Simulation summary

- rock-salt AgBr (Fm-3m): HSE06 hybrid DFT calculated direct band gap 3.77 eV [measured: AgBr (phase not stated): smallest direct gap = 4.44 eV (4.2 K, exciton peak plus binding energy, optical absorption)]
- Fe$_2$SBr$_2$ (#8): r2SCAN+rVV10 calculated direct band gap 1.09 eV
- K8MnGa4Al3O16(OH)4 (P1): HSE06 hybrid DFT calculated direct band gap 1.76 eV, calculated SOC-corrected band gap 1.76 eV
- CuCoScF$_7$ (#2): r2SCAN+U calculated direct band gap 0.94 eV
- ZrTaN$_3$ (#73): r2SCAN meta-GGA calculated direct band gap 1.03 eV
- ScZr$_3$N$_5$ (#12): r2SCAN meta-GGA calculated direct band gap 0.81 eV
- CuInGe$_2$P$_4$ (#113): r2SCAN+rVV10 calculated direct band gap 0.31 eV
- chalcopyrite ZnGeAs$_2$: HSE06 hybrid DFT calculated direct band gap 1.11 eV, calculated SOC-corrected band gap 1.02 eV [measured: band gap = 1.15 eV (chalcopyrite, at Γ), band gap = 1.15 eV (chalcopyrite, 300 K)]
- Sr2Co2ScN3 (P2/m): r2SCAN meta-GGA calculated direct band gap 0.09 eV
- Bi$_2$NiO$_5$ (#33): r2SCAN+U+rVV10 calculated direct band gap 0.49 eV
- ordered Cs$_{0.5}$Rb$_{0.5}$Au (#38): HSE06 hybrid DFT calculated direct band gap 0.34 eV, calculated SOC-corrected band gap 0.25 eV
- Ba$_2$CuNbO$_6$ (#141): r2SCAN meta-GGA calculated direct band gap 0.25 eV, calculated SOC-corrected band gap 0.11 eV
- MnRu2O6 (P-31m): HSE06 hybrid DFT calculated direct band gap 0.51 eV, density 5.98 g/cc, energy relative to competing phases 90 meV/atom
- BaZnTi2N4 (No. 40): r2SCAN meta-GGA calculated direct band gap 2.30 eV
- BaCrHfO6 (P21): r2SCAN meta-GGA calculated direct band gap 1.22 eV
- Ti$_2$SnO$_6$ (#14): r2SCAN+rVV10 calculated direct band gap 2.98 eV
- Be$_3$N$_2$ (#194): HSE06 hybrid DFT calculated direct band gap 6.16 eV [measured: Be3N2 (Ia-3): band gap = 3.8 eV (film, ellipsometry)]
- Mg$_3$Mo$_2$O$_8$F$_2$ (#166): r2SCAN+rVV10 calculated direct band gap 4.32 eV
- Ag2(BF4)F2 (Pm): r2SCANh calculated direct band gap 1.06 eV, density 3.96 g/cc
- theta-Al$_2$O$_3$ (#12): r2SCAN meta-GGA calculated direct band gap 5.85 eV [measured: Al2O3 (α (corundum), R-3c): band gap = 9.0 eV (approximate value)]
- InCrF$_6$ (#148): r2SCAN meta-GGA calculated direct band gap 3.05 eV
- AlPO4 (I41/amd): HSE06 hybrid DFT calculated direct band gap 7.45 eV
- LiCaAs (Pnma): r2SCAN meta-GGA calculated direct band gap 1.57 eV
- MgMo$_2$Se$_7$ (#14): r2SCAN+rVV10 calculated direct band gap 1.02 eV
- CuGe$_2$O$_5$ (#1): r2SCAN meta-GGA calculated direct band gap 0.68 eV
- ZnSiO$_3$ (#194): HSE06 hybrid DFT calculated direct band gap 4.56 eV
- MnTe (#164): r2SCAN+rVV10 calculated direct band gap 1.80 eV [measured: MnTe (NiAs type, P63/mmc): smallest direct gap = 1.3 eV (approximate)]
- Na$_2$Sn$_2$Se$_3$ (#9): HSE06 hybrid DFT calculated direct band gap 2.11 eV, calculated SOC-corrected band gap 1.89 eV
- CsLiMgH4 (P4/nmm): r2SCAN meta-GGA calculated direct band gap 3.52 eV
- K$_2$NiN$_2$H$_2$ (#12): HSE06 hybrid DFT calculated direct band gap 2.89 eV
- Ba11Fe6O8(AsO3)2(AsO4)6 (C2): r2SCAN meta-GGA calculated direct band gap 1.76 eV
- BaP$_3$ (#12): HSE06 hybrid DFT calculated direct band gap 1.25 eV